Task: estimate the r2SCAN with HSE06 band edges result for selenium-site oxygen (O_Se) in triclinic RuMo2Se4 [P-1] (site 2i at 0.28 0.79 0.78, in the growth that favours it most).
Answer: defect formation energy at the valence band maximum (q = 0) 1.06 eV

As measured, Si3N4 (amorphous) has an electron affinity of 2 eV.
Q: What does HSE06 give for a (0001) slab of β-Si3N4 (outermost layer Si3N4, subsurface Si3N4, from the bulk band edges)?
A: The CBM depth below vacuum is 0.94 eV.

Q: What does r2SCAN with HSE06 band edges give for an interstitial hydrogen atom (H_i) in c-BP?
A: The N_unpaired (q = +1) is 0.00, the N_unpaired (q = 0) is 1 and the N_unpaired (q = -1) is 0.00.

Q: What does HSE06 give for Au on Si's site next to In on Si's site in diamond cubic Si [Fd-3m] (remark: another spin is within 0.1 eV)?
A: The magnetic moment (q = 0) is 2 μ_B.

Q: What does r²SCAN give for a pair made of an interstitial nitrogen atom and the carbon self-interstitial (N_i–C_i) in 4H-SiC [P6_3mc]?
A: The (+1/-1) charge transition level above the VBM is 2.25 eV.

Q: What does r2SCAN with HSE06 band edges give for S on F's site in BaSr2AlO4F [I4/mcm]?
A: The full width at half maximum of the emission band at 300 K for electron capture at charge 0 is 0.52 eV.

Task: estimate the r²SCAN result for a (01-12) slab of rhombohedral Ni4Al3Ge [R3] (outermost layer Al, subsurface NiAl).
Answer: work function Φ 4.63 eV

Q: What does r2SCAN+rVV10 with HSE06 band edges give for N on Se's site in AgMg2InSe4 [Cm] (site 2a at 0.19 0 0.2)?
A: The (0/-1) charge transition level above the VBM is 0.12 eV and the (0/-1) charge transition level below the CBM is 1.04 eV.

Task: estimate the r2SCAN+rVV10 with HSE06 band edges result for Ca on La's site in LaPS4 [I41/acd] (site 8a at 0 0.25 0.38, in the growth that favours it most).
Answer: midgap formation energy 0.02 eV

Q: What does r²SCAN give for a (110) slab of orthorhombic WAlB [Cmcm] (outermost layer half a layer of Al, subsurface W)?
A: The work function Φ is 4.49 eV.

As measured, GaTe (C2/m) has a volume of 29.94 Å³/atom (diffraction).
Task: estimate the r²SCAN result for rock-salt GaTe [Fm-3m].
Answer: mean atomic volume 25.1 A^3/atom

Task: estimate the r²SCAN result for a (010) slab of orthorhombic LaPdGe2 [Cmcm] (outermost layer half a layer of La, subsurface Pd and, on the other side, outermost layer half a layer of La, subsurface Ge).
Answer: average surface formation energy 1.40 J m⁻² and directionally averaged mean tensile surface stress f 1.0 N/m

Q: What does r2SCAN with HSE06 band edges give for an interstitial hydrogen atom (H_i) in orthorhombic RbMoO3(IO3) [Pna2_1] (in equilibrium with the phases into which the crystal would decompose)?
A: The midgap formation energy is 0.64 eV.

Task: estimate the HSE06 result for the (001) surface of K2NdP2S7 [P21/c] (ending in S over S and K, from the bulk band edges) (remark: 4f levels left out).
Answer: CBM depth below vacuum 3.39 eV

Task: estimate the r2SCAN+rVV10 with HSE06 band edges result for tellurium-site nitrogen (N_Te) in rhombohedral SrCaTeSe [R3m] (in the growth that favours it most) (remark: further charges may be stable).
Answer: midgap formation energy 1.82 eV

Q: What does r2SCAN with HSE06 band edges give for Cr on In's site in InAlP2 [P-4m2] (in the growth that favours it most)?
A: The defect formation energy at the valence band maximum (q = +1) is 0.98 eV, the defect formation energy at the valence band maximum (q = 0) is 1.49 eV, the defect formation energy at the valence band maximum (q = -1) is 2.76 eV and the defect formation energy at the valence band maximum (q = -2) is 4.87 eV.

Task: estimate the r²SCAN result for the (101) surface of NaAlH4 [I41/a] (ending in H over H, Al and H).
Answer: energy of occupied surface states above the valence band maximum 0.19 eV and isotropic part of the surface stress tensor (positive for tension) 0.4 N/m

Q: What does r2SCAN with HSE06 band edges give for gallium-site iron (Fe_Ga) in monoclinic GaAl2N3 [Cc] (in the growth that favours it most)?
A: The midgap formation energy is 1.42 eV.

Task: estimate the HSE06 result for monoclinic ScIBr2 [C2/m].
Answer: theoretical 1L band gap 3.79 eV

Q: What does r2SCAN+rVV10 with HSE06 band edges give for magnesium-site nickel (Ni_Mg) in tetragonal AgMg2GaTe4 [I-42m]?
A: The (+1/0) charge transition level above the VBM is 0.23 eV, the (+1/0) charge transition level below the CBM is 1.95 eV, the (0/-1) charge transition level above the VBM is 1.33 eV and the (0/-1) charge transition level below the CBM is 0.85 eV.

Task: estimate the r²SCAN result for a (10-10) slab of NiAs-type AlAs [P6_3/mmc] (outermost layer half a layer of Al, subsurface As).
Answer: work function Φ 4.57 eV

Task: estimate the r2SCAN+rVV10 with HSE06 band edges result for bismuth-site holmium (Ho_Bi) in orthorhombic Ba2BiInSe5 [Cmc2_1] (in the growth that favours it most).
Answer: defect formation energy at the valence band maximum (q = +2) 0.33 eV and defect formation energy at the valence band maximum (q = 0) -0.05 eV

Task: estimate the r²SCAN result for a (001) slab of tetragonal LaPd2Ge2 [I4/mmm] (outermost layer half a layer of La, subsurface Ge).
Answer: La surface-atom displacement along the outward normal, referenced to the slab center -0.37 Å

Q: What does r2SCAN with HSE06 band edges give for interstitial B in CoBO3 [R-3c]?
A: The N_unpaired (q = +2) is 3 and the N_unpaired (q = +1) is 2.

Q: What does r2SCAN+rVV10 with HSE06 band edges give for the scandium self-interstitial (Sc_i) in orthorhombic Sc2TeS2 [Immm] (in the growth that favours it most) (remark: further charges may be stable)?
A: The midgap formation energy is 0.17 eV.

Task: estimate the r2SCAN with HSE06 band edges result for a vacancy on the arsenic sublattice (V_As) in tetragonal BaMgAsF [P4/nmm] (remark: further charges may be stable).
Answer: full width at half maximum of the emission band at 300 K for electron capture at charge +2 0.38 eV

Task: estimate the r²SCAN result for a vacancy on the oxygen sublattice (V_O) in sinoite (Si2N2O).
Answer: (+2/0) charge transition level above the VBM 0.65 eV, (0/-1) charge transition level above the VBM 5.02 eV and (-1/-2) charge transition level above the VBM 5.60 eV

Q: What does r²SCAN give for a (010) slab of monoclinic CuNbO3 [P2_1/c] (outermost layer 2 O, subsurface O)?
A: The isotropic part of the surface stress tensor (positive for tension) is 0.9 N/m.

Q: What does r2SCAN with HSE06 band edges give for an interstitial hydrogen atom (H_i) in monoclinic RbGaCr2O8 [C2/m]?
A: The N_unpaired (q = +1) is 0.00, the N_unpaired (q = 0) is 1 and the N_unpaired (q = -1) is 2.

Q: What does r2SCAN+rVV10 give for a (100) slab of orthorhombic HgCd2S3 [Cmc2_1] (outermost layer CdS, subsurface HgS, from the bulk band edges)?
A: The CBM depth below vacuum is 5.04 eV.

Q: What does r2SCAN with HSE06 band edges give for a nitrogen-on-gallium antisite (N_Ga) in monoclinic InGa3N4 [Cm] (site 2a at 0.5 0 0.5, in equilibrium with the phases into which the crystal would decompose) (remark: further charges may be stable)?
A: The midgap formation energy is 5.91 eV.

Task: estimate the HSE06 result for a (100) slab of triclinic CaMnP2O7 [P-1] (outermost layer O, subsurface O, from the bulk band edges).
Answer: IP 8.05 eV